Calculated properties

Calculations on YSc₃Sb₄ (space group No. 166) with PET-OMAD-S (machine-learned potential) yield a volume per atom of 25.5 A^3/atom.
With r2SCAN, we obtain for hexagonal lithium phosphide (space group No. 194) (+1% biaxial strain in the (11-20) plane) a volume per atom of 15.1 A^3/atom. In the lab, unstrained Li3P (P63/mmc) shows a volume of 14.63 Å³/atom (167 K, diffraction).
Calculations on GeSi₂O₆ (space group No. 5) (+3% shear strain between [010] and [100]) with PET-OMat-S (machine-learned potential) (remark: without LO-TO splitting) yield a top zone-centre optical mode of 1093 cm^-1.
Calculations on tetragonal hafnium oxide with SevenNet-0 (machine-learned potential) yield a C11 of 348.3 GPa, a C12 of 223.9 GPa, a C13 of 49.13 GPa, a C33 of 217.8 GPa and a C44 of -4.47 GPa.
With r2SCAN, we obtain for WMoRu₃Co₃ (space group No. 6) a ΔEf of 0.04 eV atom⁻¹.
With PBE, we obtain for Sn₅Ge₇ (space group No. 143) a volume per atom of 28.8 A^3/atom.
Calculations on Fe₄Co₃Ni (space group No. 123) (+2.25% shear strain between [100] and [001]) with PBEsol yield a density of states N(E) averaged over approximately EF ± 0.2 eV of 0.952 states/eV per atom, an electron spin polarization in an energy window around EF of -69.02 %, a maximum atom-resolved spin moment of 2.763 Bohr magnetons, an energy relative to the unstrained structure of 2.438 meV/atom and a σ_shear of 3.121 GPa.
Calculations on mercury telluride (HgTe) (space group No. 216) (+2.4% uniaxial strain along [001], other dimensions held) with MACE-MPA-0+D3(BJ) (machine-learned potential) yield a min. optical phonon freq. at Γ (imag. as negative) of 99.40 cm^-1.